Simulation summary

Formula  Symmetry  System  Functional  Remark  Result  experiment
Cs3KRb2Cl3Br3  Cmm2  (010) biaxial strain, ε = +3.6%  PW91  -  calculated direct band gap 3.964 eV  -
La2MoN2O2  P-6m2  P = 6 GPa  PBEsol  -  lattice constant a 3.440 Å; unit-cell edge length c 9.772 Å; ρ 7.194 g/cc; mean distance to the closest neighbouring atom 2.185 Å; minimum distance from N to its nearest neighbors 1.986 Å; distance from N to its farthest first-shell neighbor 2.837 Å  -
HfSnGe2O8  Cmm2  +1.2% biaxial strain in the (010) plane  LDA  -  CBM effective mass 0.25 m₀  -
GeSb2SeTe3  R3m  (0001) biaxial strain, ε = -1.6%  rev-vdW-DF2  -  calculated energy band gap 0.0 eV  -
LiAlNb2O6  Pmm2  -  PBEsol  -  electronic density of states near the Fermi level (within about 0.2 eV) 0.422 states/eV per atom  -
RuNi  P4/mmm  constrained to the RuIr lattice  PW91  -  electronic density of states near the Fermi level (within about 0.2 eV) 1.677 states/eV per atom; average vF 3.188 10⁵ m/s; maximum atom-resolved spin moment 0.000 μ_B  -
Sr2TiSnO6  I4/m  -  MACE-MPA-0 (machine-learned potential)  -  frequency of the lowest Γ-point optical mode (negative values denote imaginary frequencies) -43.58 1/cm  -
Ga6AlSb7  R3m  -  PBE  -  calculated energy band gap 0.0 eV  -
LiHTa2O6  R3  -  PBEsol  -  direction-averaged hole mass mh (harmonic mean) 2.122 m₀  -
cubic perovskite SrNbO3  -  -  PBE  -  cell volume per atom 13 Å^3/atom  SrNbO3 (Pnma): volume = 13.07 Å³/atom (diffraction)
barium orthogermanate  Pnma  P = 6 GPa  r2SCAN+D3(BJ)  -  cell volume per atom 16 Å^3/atom  -
Li2NbTaO6  R-3  -  GW (G0W0 from PBE)  -  calculated energy band gap 4.0 eV  -
Li2DyCo  P-43m  -  PBE  -  lattice constant a 6.525 Å  -
Cs2PbSnBr6  P4/m  -  RPBE  -  E_f -1.6 eV per atom  -
GeIn3SbSe7  P3m1  -  optB88-vdW  doubtful: the gap is so narrow that the bands may be crossed or inverted  calculated direct band gap 0.491 eV  -
Ba3SnTi2O9  P4/mmm  -0.5% biaxial strain in the (100) plane  CHGNet 0.3.0 (machine-learned potential)  -  E(ε) − E(0) 0.658 meV per atom; average of the two in-plane principal stresses (tension taken as positive) -1.498 GPa  -